Relaxed structures from a DFT study of Pb on Mo's site in MoSe2 (P63/mmc)

They can include metastable forms and reference structures, such as a clean host or a free molecule. Learned potentials proposed many of the starting structures, and made any amorphous part.

A periodic cell (Mo17PbSe36, charge +1, net moment 1 μB), relaxed in DD-RSH-CAM:
54
Lattice="9.916 0 0 4.958 8.5875 0 0 0 13.0926" pbc="T T T"
Se 8.293 6.697 1.531
Se 1.846 0.79 1.569
Se 4.96 0.931 1.581
Se 8.096 0.853 1.582
Se 6.606 3.811 1.645
Se 9.876 4.066 1.576
Se 4.951 6.694 1.636
Se 11.543 6.703 1.567
Se 3.28 3.804 1.66
Mo 3.415 1.855 3.27
Mo 6.501 1.876 3.27
Pb 9.97 1.945 3.285
Mo 4.953 4.789 3.27
Mo 8.196 4.934 3.271
Mo 11.572 4.917 3.27
Mo 6.714 7.489 3.269
Mo 13.129 7.548 3.269
Mo 9.903 7.627 3.269
Se 3.28 3.804 4.88
Se 6.606 3.81 4.895
Se 4.952 6.694 4.903
Se 1.854 0.784 4.977
Se 8.088 0.848 4.965
Se 4.961 0.93 4.957
Se 9.876 4.075 4.972
Se 8.293 6.697 5.008
Se 11.544 6.702 4.971
Se 3.305 1.909 8.181
Se 6.609 1.908 8.181
Se 9.916 1.908 8.178
Se 4.956 4.769 8.179
Se 8.26 4.77 8.182
Se 11.57 4.771 8.18
Se 6.608 7.632 8.184
Se 9.916 7.636 8.184
Se 13.221 7.633 8.181
Mo 1.657 0.959 9.816
Mo 4.962 0.961 9.816
Mo 8.269 0.959 9.816
Mo 3.309 3.821 9.816
Mo 6.612 3.821 9.816
Mo 9.92 3.821 9.814
Mo 4.961 6.681 9.816
Mo 8.267 6.683 9.816
Mo 11.574 6.683 9.816
Se 8.261 4.769 11.448
Se 6.608 7.632 11.45
Se 9.917 7.634 11.449
Se 3.305 1.909 11.453
Se 6.611 1.908 11.452
Se 9.916 1.909 11.453
Se 4.955 4.77 11.453
Se 11.568 4.771 11.451
Se 13.221 7.634 11.451

A periodic cell (Mo17PbSe36, net moment 2 μB), relaxed in DD-RSH-CAM:
54
Lattice="9.916 0 0 4.958 8.5875 0 0 0 13.0926" pbc="T T T"
Se 1.847 0.814 1.572
Se 4.971 0.929 1.564
Se 8.097 0.856 1.592
Se 9.893 4.067 1.569
Se 4.956 6.681 1.649
Se 8.295 6.705 1.563
Se 11.553 6.711 1.567
Se 3.275 3.799 1.668
Se 6.618 3.811 1.653
Mo 3.436 1.839 3.27
Mo 6.491 1.87 3.269
Pb 9.968 1.952 3.268
Mo 4.955 4.768 3.27
Mo 8.222 4.913 3.27
Mo 11.574 4.923 3.269
Mo 6.7 7.527 3.269
Mo 13.139 7.547 3.27
Mo 9.924 7.644 3.27
Se 8.098 0.856 4.947
Se 3.275 3.8 4.872
Se 6.618 3.811 4.886
Se 4.956 6.681 4.892
Se 1.848 0.813 4.966
Se 4.972 0.928 4.976
Se 9.893 4.065 4.97
Se 8.296 6.704 4.976
Se 11.553 6.71 4.973
Se 3.305 1.908 8.18
Se 6.611 1.907 8.18
Se 9.916 1.908 8.178
Se 4.956 4.769 8.177
Se 8.26 4.769 8.18
Se 11.569 4.77 8.179
Se 6.608 7.632 8.181
Se 9.916 7.635 8.182
Se 13.221 7.634 8.179
Mo 1.657 0.957 9.817
Mo 4.962 0.959 9.817
Mo 8.268 0.958 9.816
Mo 3.309 3.82 9.816
Mo 6.612 3.82 9.816
Mo 9.92 3.821 9.816
Mo 4.961 6.68 9.816
Mo 8.266 6.682 9.816
Mo 11.574 6.683 9.816
Se 3.305 1.908 11.454
Se 6.611 1.907 11.453
Se 9.916 1.909 11.454
Se 4.956 4.769 11.455
Se 8.26 4.769 11.451
Se 11.569 4.771 11.452
Se 6.608 7.631 11.452
Se 9.917 7.632 11.45
Se 13.221 7.633 11.453

A periodic cell (Mo17PbSe36, charge -1, net moment 1 μB), relaxed in DD-RSH-CAM with forces of up to 0.15 eV/Å left:
54
Lattice="9.916 0 0 4.958 8.5875 0 0 0 13.0926" pbc="T T T"
Se 1.84 0.804 1.557
Se 4.959 0.935 1.582
Se 8.118 0.867 1.611
Se 9.878 4.052 1.561
Se 8.295 6.7 1.56
Se 11.549 6.695 1.58
Se 3.29 3.812 1.662
Se 6.615 3.81 1.651
Se 4.952 6.694 1.655
Mo 3.414 1.867 3.27
Mo 6.503 1.876 3.269
Pb 10.03 1.976 3.272
Mo 4.96 4.775 3.27
Mo 8.218 4.914 3.27
Mo 11.581 4.89 3.269
Mo 6.715 7.526 3.27
Mo 9.906 7.625 3.27
Mo 13.13 7.558 3.271
Se 8.118 0.865 4.929
Se 3.29 3.812 4.877
Se 6.616 3.809 4.887
Se 4.952 6.693 4.886
Se 1.843 0.802 4.984
Se 4.96 0.934 4.957
Se 9.878 4.052 4.98
Se 8.296 6.7 4.98
Se 11.549 6.694 4.959
Se 3.304 1.908 8.178
Se 6.61 1.906 8.177
Se 9.915 1.908 8.177
Se 4.955 4.769 8.175
Se 8.26 4.769 8.179
Se 11.568 4.77 8.177
Se 6.606 7.631 8.18
Se 9.915 7.634 8.18
Se 13.22 7.634 8.176
Mo 1.656 0.957 9.816
Mo 4.961 0.959 9.816
Mo 8.266 0.957 9.816
Mo 3.308 3.819 9.816
Mo 6.611 3.819 9.816
Mo 9.918 3.821 9.816
Mo 4.959 6.681 9.816
Mo 8.264 6.682 9.816
Mo 11.573 6.682 9.815
Se 3.303 1.908 11.455
Se 6.61 1.906 11.456
Se 9.915 1.908 11.455
Se 4.955 4.769 11.456
Se 8.259 4.769 11.452
Se 11.568 4.77 11.454
Se 6.607 7.632 11.453
Se 9.916 7.632 11.452
Se 13.219 7.634 11.454

A periodic cell (Mo17PbSe36, charge -4), relaxed in DD-RSH-CAM:
54
Lattice="9.916 0 0 4.958 8.5875 0 0 0 13.0926" pbc="T T T"
Se 8.028 0.816 1.456
Se 1.863 0.853 1.553
Se 4.983 0.948 1.581
Se 9.936 4.058 1.554
Se 8.301 6.707 1.606
Se 11.576 6.718 1.59
Se 3.291 3.81 1.664
Se 6.639 3.824 1.664
Se 4.976 6.697 1.671
Mo 3.427 1.859 3.274
Mo 6.531 1.88 3.268
Pb 9.847 1.871 3.275
Mo 4.959 4.767 3.273
Mo 8.275 4.877 3.271
Mo 11.583 4.898 3.27
Mo 6.702 7.586 3.274
Mo 13.163 7.578 3.277
Mo 9.94 7.654 3.272
Se 3.291 3.81 4.88
Se 6.644 3.82 4.873
Se 4.978 6.692 4.882
Se 8.303 6.705 4.938
Se 1.87 0.849 4.995
Se 4.992 0.945 4.962
Se 9.936 4.054 4.99
Se 11.574 6.708 4.955
Se 8.029 0.814 5.089
Se 3.319 1.916 8.177
Se 6.627 1.916 8.172
Se 9.927 1.92 8.172
Se 4.976 4.786 8.162
Se 8.273 4.779 8.177
Se 11.583 4.776 8.178
Se 6.619 7.629 8.172
Se 9.934 7.649 8.18
Se 13.242 7.649 8.169
Mo 1.666 0.959 9.815
Mo 4.977 0.981 9.824
Mo 8.281 0.965 9.819
Mo 3.329 3.83 9.819
Mo 6.621 3.825 9.815
Mo 9.931 3.828 9.823
Mo 4.97 6.688 9.822
Mo 8.28 6.693 9.819
Mo 11.601 6.687 9.814
Se 3.314 1.916 11.462
Se 6.634 1.917 11.468
Se 9.931 1.912 11.466
Se 4.981 4.78 11.475
Se 8.264 4.781 11.462
Se 11.586 4.78 11.459
Se 6.621 7.638 11.463
Se 9.938 7.643 11.458
Se 13.237 7.644 11.466

A periodic cell (Mo17PbSe36, charge -2, net moment 2 μB), relaxed in DD-RSH-CAM with forces of up to 0.15 eV/Å left:
54
Lattice="9.916 0 0 4.958 8.5875 0 0 0 13.0926" pbc="T T T"
Se 1.86 0.813 1.537
Se 8.055 0.834 1.528
Se 9.906 4.05 1.54
Se 4.962 0.94 1.588
Se 8.305 6.689 1.574
Se 11.551 6.697 1.579
Se 3.287 3.814 1.663
Se 6.617 3.816 1.653
Se 4.959 6.714 1.666
Mo 3.406 1.869 3.27
Mo 6.514 1.884 3.267
Pb 9.936 1.925 3.271
Mo 4.956 4.78 3.27
Mo 8.236 4.885 3.269
Mo 11.574 4.896 3.27
Mo 6.731 7.553 3.27
Mo 9.919 7.626 3.269
Mo 13.121 7.572 3.271
Se 4.966 0.939 4.95
Se 3.287 3.814 4.877
Se 6.618 3.815 4.884
Se 4.96 6.712 4.877
Se 1.864 0.81 5.004
Se 8.056 0.833 5.01
Se 9.906 4.048 5
Se 8.306 6.687 4.965
Se 11.55 6.695 4.961
Se 3.306 1.909 8.176
Se 6.61 1.908 8.177
Se 9.917 1.91 8.174
Se 4.957 4.772 8.171
Se 8.262 4.77 8.177
Se 11.569 4.77 8.176
Se 6.608 7.631 8.177
Se 9.916 7.636 8.178
Se 13.222 7.635 8.174
Mo 1.658 0.957 9.815
Mo 4.962 0.96 9.818
Mo 8.269 0.959 9.816
Mo 3.311 3.821 9.816
Mo 6.611 3.821 9.815
Mo 9.92 3.821 9.817
Mo 4.96 6.68 9.816
Mo 8.265 6.682 9.815
Mo 11.575 6.683 9.815
Se 3.304 1.908 11.457
Se 6.613 1.908 11.458
Se 9.917 1.908 11.457
Se 4.959 4.771 11.46
Se 8.26 4.769 11.454
Se 11.57 4.771 11.455
Se 6.609 7.632 11.455
Se 9.917 7.631 11.454
Se 13.221 7.634 11.455

A periodic cell (Mo17PbSe36, charge -2), relaxed in DD-RSH-CAM with forces of up to 0.13 eV/Å left:
54
Lattice="9.916 0 0 4.958 8.5875 0 0 0 13.0926" pbc="T T T"
Se 1.819 0.83 1.58
Se 4.975 0.937 1.573
Se 8.117 0.867 1.578
Se 9.897 4.03 1.575
Se 8.296 6.695 1.576
Se 11.555 6.709 1.567
Se 3.277 3.805 1.663
Se 6.614 3.822 1.654
Se 4.96 6.689 1.661
Mo 3.424 1.85 3.269
Mo 6.502 1.875 3.268
Pb 9.946 1.936 3.27
Mo 4.944 4.762 3.27
Mo 8.236 4.891 3.269
Mo 11.577 4.909 3.27
Mo 6.713 7.547 3.271
Mo 9.922 7.631 3.27
Mo 13.123 7.553 3.272
Se 3.276 3.805 4.876
Se 6.615 3.821 4.881
Se 4.961 6.688 4.882
Se 1.822 0.829 4.961
Se 4.977 0.936 4.965
Se 8.117 0.866 4.962
Se 9.897 4.028 4.964
Se 8.297 6.694 4.963
Se 11.554 6.707 4.973
Se 3.307 1.909 8.176
Se 6.611 1.908 8.177
Se 9.917 1.909 8.176
Se 4.957 4.771 8.171
Se 8.262 4.769 8.177
Se 11.569 4.771 8.176
Se 6.609 7.631 8.177
Se 9.917 7.635 8.177
Se 13.222 7.634 8.175
Mo 1.658 0.956 9.815
Mo 4.962 0.959 9.816
Mo 8.267 0.957 9.816
Mo 3.309 3.82 9.816
Mo 6.611 3.82 9.816
Mo 9.919 3.822 9.817
Mo 4.96 6.68 9.816
Mo 8.266 6.682 9.816
Mo 11.573 6.683 9.816
Se 3.305 1.908 11.457
Se 6.612 1.908 11.457
Se 9.917 1.908 11.456
Se 4.957 4.771 11.46
Se 8.26 4.77 11.454
Se 11.57 4.772 11.456
Se 6.609 7.632 11.455
Se 9.917 7.633 11.455
Se 13.222 7.634 11.455

A periodic cell (Mo17PbSe36, charge -1, net moment 3 μB), relaxed in DD-RSH-CAM:
54
Lattice="9.916 0 0 4.958 8.5875 0 0 0 13.0926" pbc="T T T"
Se 1.868 0.811 1.537
Se 8.061 0.836 1.536
Se 9.903 4.083 1.538
Se 4.971 0.932 1.573
Se 8.294 6.703 1.575
Se 11.555 6.713 1.577
Se 3.272 3.8 1.671
Se 6.624 3.809 1.657
Se 4.957 6.689 1.654
Mo 3.421 1.835 3.27
Mo 6.507 1.869 3.268
Pb 9.938 1.93 3.271
Mo 4.957 4.769 3.27
Mo 8.237 4.901 3.27
Mo 11.563 4.913 3.27
Mo 6.699 7.544 3.27
Mo 9.927 7.647 3.27
Mo 13.144 7.562 3.271
Se 3.272 3.799 4.869
Se 6.625 3.808 4.881
Se 4.958 6.688 4.887
Se 1.87 0.81 5.002
Se 8.06 0.835 5.005
Se 4.974 0.931 4.966
Se 9.903 4.082 5.003
Se 8.295 6.702 4.965
Se 11.554 6.71 4.963
Se 3.306 1.909 8.179
Se 6.611 1.909 8.179
Se 9.917 1.909 8.176
Se 4.957 4.771 8.174
Se 8.26 4.77 8.179
Se 11.569 4.771 8.178
Se 6.607 7.631 8.179
Se 9.915 7.635 8.18
Se 13.223 7.635 8.177
Mo 1.657 0.958 9.816
Mo 4.963 0.959 9.817
Mo 8.269 0.959 9.816
Mo 3.311 3.821 9.816
Mo 6.611 3.821 9.816
Mo 9.92 3.822 9.816
Mo 4.961 6.679 9.816
Mo 8.266 6.682 9.816
Mo 11.574 6.683 9.814
Se 3.305 1.908 11.455
Se 6.613 1.908 11.455
Se 9.917 1.909 11.456
Se 4.957 4.769 11.458
Se 8.26 4.769 11.452
Se 11.57 4.771 11.452
Se 6.608 7.631 11.453
Se 9.917 7.631 11.452
Se 13.222 7.633 11.453

A periodic cell (Mo17PbSe36, charge -1, net moment 1 μB), relaxed in DD-RSH-CAM with forces of up to 0.14 eV/Å left:
54
Lattice="9.916 0 0 4.958 8.5875 0 0 0 13.0926" pbc="T T T"
Se 1.821 0.829 1.581
Se 4.969 0.932 1.568
Se 8.107 0.866 1.597
Se 9.899 4.05 1.579
Se 8.29 6.706 1.565
Se 11.555 6.715 1.578
Se 3.277 3.803 1.673
Se 6.625 3.806 1.654
Se 4.953 6.676 1.651
Mo 3.435 1.835 3.27
Mo 6.501 1.861 3.269
Pb 9.964 1.942 3.27
Mo 4.964 4.762 3.27
Mo 8.232 4.915 3.27
Mo 11.575 4.917 3.269
Mo 6.696 7.526 3.27
Mo 9.915 7.646 3.27
Mo 13.147 7.557 3.271
Se 8.107 0.865 4.943
Se 3.277 3.803 4.867
Se 6.625 3.805 4.884
Se 4.954 6.675 4.891
Se 1.822 0.828 4.958
Se 4.97 0.932 4.971
Se 9.899 4.048 4.961
Se 8.29 6.705 4.974
Se 11.555 6.713 4.962
Se 3.306 1.908 8.178
Se 6.61 1.908 8.179
Se 9.917 1.909 8.177
Se 4.956 4.769 8.174
Se 8.261 4.77 8.179
Se 11.57 4.771 8.177
Se 6.608 7.632 8.18
Se 9.915 7.635 8.18
Se 13.222 7.634 8.178
Mo 1.657 0.957 9.816
Mo 4.96 0.958 9.816
Mo 8.268 0.958 9.816
Mo 3.309 3.82 9.816
Mo 6.611 3.821 9.816
Mo 9.919 3.822 9.816
Mo 4.961 6.679 9.816
Mo 8.265 6.682 9.816
Mo 11.572 6.682 9.816
Se 3.305 1.909 11.455
Se 6.611 1.908 11.454
Se 9.917 1.909 11.455
Se 4.956 4.769 11.458
Se 8.26 4.77 11.452
Se 11.57 4.772 11.453
Se 6.608 7.632 11.453
Se 9.917 7.633 11.452
Se 13.222 7.633 11.452

A periodic cell (Mo17PbSe36, charge -2), relaxed in HSE06:
54
Lattice="9.916 0 0 4.958 8.5875 0 0 0 13.0926" pbc="T T T"
Se 1.846 0.784 1.565
Se 4.99 0.927 1.578
Se 8.17 0.88 1.64
Se 9.885 4.05 1.567
Se 8.311 6.693 1.608
Se 11.578 6.7 1.583
Se 3.279 3.784 1.672
Se 6.624 3.812 1.667
Se 4.975 6.657 1.667
Mo 3.433 1.827 3.279
Mo 6.516 1.868 3.278
Pb 10.064 1.977 3.279
Mo 4.954 4.746 3.279
Mo 8.251 4.875 3.278
Mo 11.577 4.895 3.278
Mo 6.703 7.538 3.279
Mo 13.164 7.543 3.28
Mo 9.946 7.636 3.279
Se 8.171 0.878 4.918
Se 3.278 3.785 4.885
Se 6.625 3.811 4.888
Se 4.975 6.656 4.893
Se 8.311 6.693 4.949
Se 1.849 0.782 4.993
Se 4.992 0.927 4.979
Se 9.885 4.046 4.99
Se 11.578 6.699 4.975
Se 3.304 1.908 8.185
Se 6.61 1.906 8.184
Se 9.915 1.909 8.185
Se 4.955 4.769 8.182
Se 8.259 4.77 8.186
Se 11.567 4.77 8.184
Se 6.606 7.63 8.186
Se 9.914 7.634 8.187
Se 13.22 7.635 8.182
Mo 1.656 0.955 9.823
Mo 4.96 0.958 9.825
Mo 8.265 0.957 9.824
Mo 3.306 3.819 9.824
Mo 6.61 3.818 9.824
Mo 9.917 3.822 9.825
Mo 4.957 6.68 9.824
Mo 8.263 6.681 9.824
Mo 11.572 6.682 9.823
Se 3.303 1.907 11.464
Se 6.611 1.907 11.466
Se 9.915 1.908 11.463
Se 4.955 4.769 11.466
Se 8.257 4.77 11.462
Se 11.568 4.771 11.463
Se 6.607 7.632 11.463
Se 9.915 7.632 11.461
Se 13.219 7.635 11.464

A periodic cell (Mo17PbSe36, charge -2), relaxed in DD-RSH-CAM with forces of up to 0.10 eV/Å left:
54
Lattice="9.916 0 0 4.958 8.5875 0 0 0 13.0926" pbc="T T T"
Se 1.849 0.78 1.561
Se 4.983 0.93 1.583
Se 8.171 0.882 1.649
Se 9.883 4.054 1.563
Se 8.309 6.694 1.613
Se 11.577 6.692 1.59
Se 3.287 3.788 1.667
Se 6.626 3.812 1.666
Se 4.976 6.658 1.666
Mo 3.42 1.845 3.28
Mo 6.513 1.871 3.278
Pb 10.082 1.986 3.28
Mo 4.957 4.746 3.279
Mo 8.25 4.872 3.279
Mo 11.586 4.873 3.279
Mo 6.697 7.538 3.28
Mo 13.168 7.539 3.281
Mo 9.942 7.635 3.279
Se 8.172 0.88 4.911
Se 3.286 3.789 4.891
Se 6.627 3.811 4.89
Se 4.976 6.657 4.895
Se 8.31 6.693 4.945
Se 1.853 0.778 4.998
Se 4.983 0.93 4.975
Se 9.883 4.05 4.994
Se 11.577 6.691 4.968
Se 3.304 1.907 8.184
Se 6.61 1.905 8.182
Se 9.914 1.908 8.183
Se 4.954 4.769 8.181
Se 8.259 4.769 8.184
Se 11.566 4.77 8.183
Se 6.605 7.629 8.185
Se 9.913 7.634 8.185
Se 13.219 7.635 8.181
Mo 1.656 0.955 9.823
Mo 4.96 0.958 9.824
Mo 8.265 0.957 9.823
Mo 3.306 3.819 9.823
Mo 6.61 3.818 9.823
Mo 9.917 3.822 9.824
Mo 4.957 6.681 9.824
Mo 8.263 6.681 9.824
Mo 11.572 6.682 9.823
Se 3.302 1.907 11.464
Se 6.61 1.906 11.466
Se 9.914 1.908 11.464
Se 4.955 4.769 11.466
Se 8.257 4.769 11.462
Se 11.567 4.771 11.463
Se 6.606 7.631 11.463
Se 9.914 7.631 11.462
Se 13.218 7.635 11.465

A periodic cell (Mo17PbSe36, charge -3, net moment 1 μB), relaxed in DD-RSH-CAM with forces of up to 0.12 eV/Å left:
54
Lattice="9.916 0 0 4.958 8.5875 0 0 0 13.0926" pbc="T T T"
Se 1.833 0.81 1.566
Se 4.988 0.941 1.565
Se 8.143 0.876 1.601
Se 9.892 4.062 1.554
Se 8.306 6.707 1.591
Se 11.568 6.72 1.571
Se 3.272 3.798 1.669
Se 6.622 3.825 1.658
Se 4.969 6.675 1.659
Mo 3.435 1.833 3.273
Mo 6.511 1.877 3.271
Pb 10.007 1.981 3.271
Mo 4.952 4.763 3.273
Mo 8.252 4.896 3.272
Mo 11.567 4.921 3.273
Mo 6.707 7.553 3.273
Mo 13.149 7.557 3.273
Mo 9.94 7.653 3.273
Se 8.147 0.876 4.94
Se 3.272 3.799 4.876
Se 6.623 3.824 4.884
Se 4.97 6.674 4.888
Se 1.836 0.808 4.98
Se 4.99 0.941 4.98
Se 9.892 4.059 4.99
Se 8.307 6.706 4.955
Se 11.568 6.719 4.975
Se 9.929 1.868 8.137
Se 3.308 1.922 8.185
Se 6.635 1.914 8.187
Se 4.965 4.772 8.18
Se 8.283 4.78 8.194
Se 11.544 4.798 8.218
Se 6.618 7.64 8.178
Se 13.263 7.648 8.154
Se 9.923 7.66 8.184
Mo 8.304 0.947 9.819
Mo 1.651 0.957 9.819
Mo 4.975 0.98 9.819
Mo 9.907 3.702 9.821
Mo 3.317 3.827 9.819
Mo 6.621 3.823 9.818
Mo 4.976 6.691 9.819
Mo 8.266 6.722 9.818
Mo 11.63 6.779 9.819
Se 8.281 4.78 11.442
Se 11.545 4.799 11.421
Se 3.308 1.922 11.454
Se 6.635 1.915 11.452
Se 9.93 1.867 11.502
Se 4.965 4.773 11.458
Se 6.619 7.641 11.46
Se 13.263 7.647 11.483
Se 9.924 7.659 11.453
